DFT results

the potassium cobalt oxide KCoO2 in R-3m, #166 was studied in DFT (PBEsol), where its lowest Γ-point phonon frequency excluding acoustic modes (imaginary reported as negative) equals 145.8 cm⁻¹.
Se7O6F30 in R-3, #148 was studied in DD-r²SCANH, where its calculated smallest valence-to-conduction band gap at the same k-point equals 6.685 eV.
Within HSE06 hybrid DFT, C2H4N2NiSe4 in P21/c (on the lattice of C2H4N2NiS4) is found to have a calculated smallest valence-to-conduction band gap at the same k-point of 2.557 eV.
Within r²SCAN+D3(BJ), C14H4Cl6N4 in P-1, #2 (remark: doubtful) is found to have a harmonic mean of the directional hole effective masses of 3.868 m₀.
Within GFN1-xTB (tight binding), W2MoReSe8 in Imm2 (+3% biaxial strain in the (010) plane) (remark: doubtful: it relaxed to a cell whose proportions differ from the given one's by over 8%) is found to have a calculated Eg of 0.00 eV.
D022 niobium trialuminide in I4/mmm, #139 was studied in LAK, where its R(589 nm) equals 52.43 %, its index of refraction at 589 nm equals 4.715, its extinction coefficient κ (λ = 589 nm) equals 2.644, its index of refraction at 193 nm equals 1.576 and its extinction coefficient κ (λ = 193 nm) equals 3.391.
Within r2SCAN meta-GGA, intermetallic CrPt2Cd in P4/mmm, #123 (uniaxial [110] strain of +1.2%) is found to have an average volume per atom of 15.7 A^3/atom.
Cd5S2Se2Te in P1 (Cm order with 47% unlike pairs) was studied in MACE-MPA-0 (machine-learned potential), where its relative energy E_rel (reference: C2/m ordering) equals 0.353 meV/atom.
Within HSE06+D3, P2TeSe8 in C2/m, #12 (lattice fixed to that of P2TeS8) is found to have a calculated smallest valence-to-conduction band gap at the same k-point of 1.240 eV.
Within PET-OMAD-S+D3(BJ) (machine-learned potential), C8H4N2S2 in P21/c, #14 is found to have an average volume per atom of 11.0 A^3/atom. In the lab, C8H4N2S2 (P21/c) shows a volume of 11.69 Å³/atom (153 K, diffraction).
Within DFT (PBEsol), the zirconium titanium molybdenum silicide Zr2TiMoSi4 in Pm, #6 is found to have an average volume per atom of 15.7 A^3/atom.
GeSn2 in P-3m1, #164 was studied in r2SCAN meta-GGA, where its average volume per atom equals 31.1 A^3/atom.
Within HSE06 hybrid DFT, LiGaGeSe4 in I-4, #82 is found to have a calculated Eg of 2.87 eV.
Sn7SSe5Te in R3m (on the lattice of Ge7SSe5Te) was studied in DFT (PBEsol), where its density of states N(E) averaged over approximately EF ± 0.4 eV equals 0.162 states/eV per atom.
Mo6SnPb in Pm-3 (+1.5% biaxial strain in the (001) plane) was studied in DFT (PBEsol), where its average volume per atom equals 16.8 A^3/atom.
the vanadium iron sulfide VFe5S8 in Pm, #6 (under 20 GPa pressure) was studied in DFT (PBEsol), where its average volume per atom equals 12.5 A^3/atom.
Within SCAN, a two-dimensional crystal of scandium aluminum chloride ScAlCl6 (ε_biax = +1.5% in plane) is found to have a me* of 2.02 m₀.
the barium mercury molybdenum oxide Ba2HgMoO6 in Fm-3m, #225 was studied in DFT (PBEsol), where its ΔHf equals -2.13 eV/atom.
As4Se2S3 in C2/c, #15 was studied in r²SCAN+rVV10 (remark: doubtful), where its extinction coefficient κ (λ = 589 nm) equals 0.919.
Within rSCAN, orthorhombic AgCNS in Pnnm, #58 is found to have a harmonic mean of the directional hole effective masses of 0.902 m₀.
Within DFT (PBEsol), the barium cadmium nitride Ba2CdN2 in I4/mmm, #139 (uniaxial [110] strain of +0.5%) is found to have a calculated smallest valence-to-conduction band gap at the same k-point of 0.325 eV.
intermetallic FePd8 in I4/mmm, #139 (nonmagnetic calculation) was studied in DFT (PBEsol), where its density of states N(E) averaged over approximately EF ± 0.4 eV equals 1.905 states/eV per atom and its energy difference E − E(FM start) equals 1505 meV per Fe atom.
Within PET-MAD-S 1.6 (machine-learned potential), the potassium lithium lead chloride KLi2Pb2Cl8 in P-1, #2 is found to have a polycrystalline shear modulus in the Voigt-Reuss-Hill approximation of 4.59 GPa, a VRH Young's modulus of 11.91 GPa, a Voigt-Reuss-Hill Poisson ratio ν_VRH of 0.298, a longitudinal wave speed cL in a polycrystal of 2.226 km s⁻¹, a transverse wave speed cT in a polycrystalline solid of 1.193 km s⁻¹ and a Debye characteristic temperature from elastic data of 128.0 K.
CaY2Au2AgIn3 in Cm, #8 was studied in r2SCAN meta-GGA, where its calculated Eg equals 0.00 eV.